First-principles data

Q: What does GGA-PBE give for TiMoCo4 (space group P-6m2) (+3.6% shear, axes [0001] and [1-100])?
A: The magnetization M is 0.42 μB per atom.

Task: estimate the PW91 result for a 2D sheet of PTeAsSe2 (uniaxial strain of +1.5% in the sheet plane, transverse to the shortest primitive vector) (remark: doubtful: the k-points may have missed a band edge, or a crossing of bands).
Answer: ionization potential (IP) 4.50 eV

Q: What does PBE0@PBE give for tetragonal BaO2 (space group I4/mmm) (biaxial ε∥ = -1.6%, (100) plane)?
A: The computed bandgap is 4.57 eV.

Measurements on ZnS (F-43m) find a static permittivity of 8.9 (300 K, oscillator fit to infrared reflectivity).
Task: estimate the GGA-PBEsol result for zinc-blende ZnS (space group F-43m).
Answer: static relative permittivity 8.9

Task: estimate the Stillinger-Weber (force field) result for Cd4Zn4STe7 (space group Cm).
Answer: compression modulus 54 GPa

In the lab, YGa2 (P6/mmm) shows a formation enthalpy of -204.3 kJ/mol (powder, high-temperature direct synthesis calorimetry).
Q: What does GGA-PBEsol give for YGa2 (space group P6/mmm)?
A: The heat of formation is -0.72 eV per atom.

Task: estimate the optB88-vdW result for SnC (space group F-43m) (using the TiC cell parameters).
Answer: orientationally averaged effective hole mass (harmonic average) 0.342 m0, G_VRH 102.2 GPa, Young's modulus (Voigt–Reuss–Hill average) 274.6 GPa, elastic stiffness coefficient c11 365.3 GPa, elastic stiffness coefficient c12 256.3 GPa and elastic stiffness coefficient c44 155.5 GPa

Task: estimate the rev-vdW-DF2 result for a 2D sheet of GaTe (+0.75% in-plane biaxial strain).
Answer: conduction band minimum below the vacuum level 4.01 eV

Task: estimate the SevenNet-0 (machine-learned potential) result for Hf2Ti2TaN5 (space group R3m).
Answer: lowest optical-branch frequency at the BZ center (negative for an imaginary mode) 68.55 cm-1

Task: estimate the HSE06@PBE result for GeSn3O8 (space group Pmmm).
Answer: computed bandgap 2.27 eV

Q: What does LAK give for Cd6S5Te (space group P3m1)?
A: The average electron effective mass is 0.15 m0.

Q: What does GGA-PBE give for Fe3CoB4 (space group Imm2) ([100] axis strained by +1%, remaining dimensions unchanged)?
A: The computed bandgap is 0.00 eV.

Experimentally, unstrained SnSe (orthorhombic layered, Pnma) has a smallest direct gap of 1.06 eV (single crystal, 300 K, spectroscopic ellipsometry).
Task: estimate the GGA-PBE result for SnSe (space group Fm-3m) (using the SnS cell parameters).
Answer: computed minimum direct band gap 0.271 eV

Q: What does rVV10 give for SnGe7Se8 (space group Cm) (biaxial ε∥ = +1.6%, (001) plane)?
A: The cell volume per atom is 26.1 Å³/atom.

Q: What does GGA-PBE give for Pb2ZrTiO6 (space group Pmm2) (biaxial ε∥ = -1.5%, (100) plane)?
A: The unit cell dimension a is 4.114 Å, the unit-cell parameter b is 5.689 Å, the lattice parameter c is 5.854 Å, the mass density is 7.871 g/cm³, the average nearest-neighbor distance is 2.057 Å and the shortest Pb–neighbor distance in the first coordination shell is 2.377 Å.

Q: What does PBE+D3(BJ) give for Al2NP (space group P-6m2) (remark: without LO-TO splitting)?
A: The highest phonon wavenumber at q = 0 (without LO–TO splitting) is 742 cm-1.